Computed values

OFR2 run on MnCo₂ (Fd3̄m) finished: density of electronic states g(E) within roughly 0.4 eV on either side of the Fermi level = 0.878 states/eV per atom, spin polarization P close to the Fermi level = -60.27 %, maximum site-projected spin moment = 3.644 μ_B
r2SCAN run on SrCaGe₂N₂ (P4mm), 1/1 superlattice finished: θ_D from the mean sound velocity = 387.4 K
HSE06+BSE run on fluorite-type SnO₂ finished: refractive index at 589 nm including excitonic effects = 2.358 [measured: SnO2 (rutile, P42/mnm): refractive index = 2.006]
r2SCAN run on SrAgBi (P6₃mc) finished: K_0 = 36 GPa
HSE06 run on CaTlSCl, atomically thin sheet, 2L, parallel, top-layer Tl over bottom-layer S finished: computed band-gap energy = 1.44 eV
r2SCAN run on Ir₂Rh₄Al₃Ga₃ (Pmmm), 2/2 superlattice finished: theoretical density = 11.18 g/cc, ⟨d_NN⟩ = 2.588 Å, lattice constant a = 2.995 Å, unit-cell parameter b = 8.992 Å, c = 11.98 Å, mean bond length at the Ga site for 8-fold coordination = 2.601 Å
r2SCAN run on Sr₃MgSe₂S₂ (P4mm), 2/2 superlattice finished: mean atomic volume = 27.3 Å^3/atom
TM run on Pt2AuIn (I4/mmm) finished: density of electronic states g(E) within roughly 0.4 eV on either side of the Fermi level = 0.300 states/eV per atom
SOGGA run on Al₂Te₃ (I4₁md) finished: onset energy of strong light absorption (abs. coeff. 10/μm) = 2.642 eV, 589 nm reflectivity = 29.40 %, refractive index at 589 nm = 3.366, imaginary part of the refractive index at 589 nm = 0.082, refractive index at 193 nm = 1.282, imaginary part of the refractive index at 193 nm = 2.284
optPBE-vdW run on ZrNb2MoS8 (Cm) (remark: doubtful: it includes the strain energy of another functional's geometry) finished: ΔE_f = -1.19 eV per atom
HSE06 run on LaYOs₄ (Pmma), 2/2 superlattice finished: computed band-gap energy = 0.00 eV
PET-OMAD-S (machine-learned potential) run on W₂Pd₄CdAu (R3̄m), 1/1 superlattice finished: mean atomic volume = 15.6 Å^3/atom
PBEsol run on BaMgCoGa₂ (P4/mmm) finished: lattice constant a = 4.652 Å, c = 4.865 Å, theoretical density = 5.677 g/cc, ⟨d_NN⟩ = 2.540 Å, mean bond length at the Ba site for 12-fold coordination = 3.340 Å
PBEsol0 run on Eu2Li2Te2HF (P21/m), 2 + 2 superlattice finished: maximum site-projected spin moment = 6.843 μ_B
HSE06 run on HfTaS2Se2 (Cm) finished: computed band-gap energy = 0.00 eV
r2SCAN run on CoF₂ (P4₂/mnm) finished: maximum site-projected spin moment = 2.775 μ_B [measured: ordered moment = 2.57 μB (for Co, at a low temperature)]
SevenNet-l3i5 (machine-learned potential) run on Co₄Al₄GaGe (P3̄m1), 1/1 superlattice finished: ΔE_f = -0.49 eV per atom
PBEsol run on Sc2Ir4SnGe (P4/mmm), 1 + 1 superlattice finished: ΔE_f = -0.69 eV per atom
HSE06 run on TaCoMo (P-4m2), 2 + 2 superlattice finished: density of electronic states g(E) within roughly 0.4 eV on either side of the Fermi level = 0.732 states/eV per atom
optB88-vdW run on Ti₅V (P6̄2m) (remark: doubtful: it includes the strain energy of another functional's geometry) finished: ΔE_f = 0.07 eV per atom
PBEsol run on SrMgNi2Si2 (P-3m1) finished: computed band-gap energy = 0.00 eV
HSE06 run on BaAu₃Ga (I4mm) finished: computed band-gap energy = 0.00 eV
optB86b-vdW run on VPt (P4/mmm) finished: mean atomic volume = 14.0 Å^3/atom [measured: volume = 14.08 Å³/atom (diffraction)]
DD-r2SCANH run on BiSeI (P6₃mc) finished: computed band-gap energy = 2.20 eV [measured: BiSeI (Pnma): band gap = 1.29 eV (powder, diffuse reflectance)]
r2SCAN run on V₂Ru₄ZnSi (P4/mmm), 1/1 superlattice (remark: doubtful: two programs disagree under PBEsol) finished: refractive index at 589 nm = 6.381, imaginary part of the refractive index at 589 nm = 4.085
r2SCAN+D3(BJ)-ATM run on AuIn₂Sn₂Sb (P2/m), 1/1 superlattice finished: density of electronic states g(E) within roughly 0.4 eV on either side of the Fermi level = 0.384 states/eV per atom
LDA run on Nb2Ir3Ru3 (P-6m2), 1 + 1 superlattice finished: density of electronic states g(E) within roughly 0.4 eV on either side of the Fermi level = 0.974 states/eV per atom
PET-MAD-S 1.6 (machine-learned potential) run on FrKAgAuTe₂ (P3̄m1), 2/2 superlattice finished: mean atomic volume = 35.1 Å^3/atom
PET-OMAD-S (machine-learned potential) run on PtGe₂ (Fm3̄m) finished: ν_H = 0.461, v_L (polycrystal) = 3.645 km/s, v_t (polycrystal) = 0.984 km/s, θ_D from the mean sound velocity = 127.6 K
PBEsol run on Hf4Ir3Rh3 (Cmme), 2 + 2 superlattice finished: ΔE_f = -0.75 eV per atom
PBEsol run on LaAg₂AlIn (I4mm), 3/3 superlattice finished: computed band-gap energy = 0.00 eV
HSE06 run on CoCuAuNi₂ (P4mm), 1/1 superlattice (remark: doubtful: it includes the strain energy of another functional's geometry) finished: ΔE_f = 0.07 eV per atom